Crystal; Space group; Case; Functional; Result; experimental value
Cu2O3Sr; Cmmm, no. 65; -3% equibiaxial strain in (001); SevenNet-l3i5 (machine-learned potential); average volume per atom 13.1 Å^3/atom; -
β-AuTi3; -; +2% equibiaxial strain in (001); DFT-r2SCAN; average volume per atom 16.9 Å^3/atom; unstrained AuTi3 (Pm-3n): volume = 16.54 Å³/atom (diffraction)
wurtzite GaN; P63mc; -; DFT-PBE; "single-crystal elastic constant C33 345.8 GPa; single-crystal elastic constant C44 88.79 GPa; polycrystalline Poisson's ratio ν (Hill average) 0.250; estimated Vickers hardness (empirical correlation) 15.48 GPa; longitudinal sound speed in the polycrystalline material 7.254 km s⁻¹; vt (polycrystal) 4.190 km s⁻¹"; C33 = 398 GPa (wurtzite), C44 = 105 GPa (298 K), Poisson's ratio = 0.183 (298 K), microindentation hardness = 10.2 GPa (wurtzite), longitudinal speed of sound = 7.8 km/s (from the single-crystal elastic constants), transverse speed of sound = 4.44 km/s (from the single-crystal elastic constants)
AlLa2O6Sc; I4/m, no. 87; (001) plane strained biaxially by +1.6%, remaining dimensions unchanged; DFT-r2SCAN; "E_strain 6.977 meV per atom; mean in-plane normal stress in the tension-positive convention 5.991 GPa"; -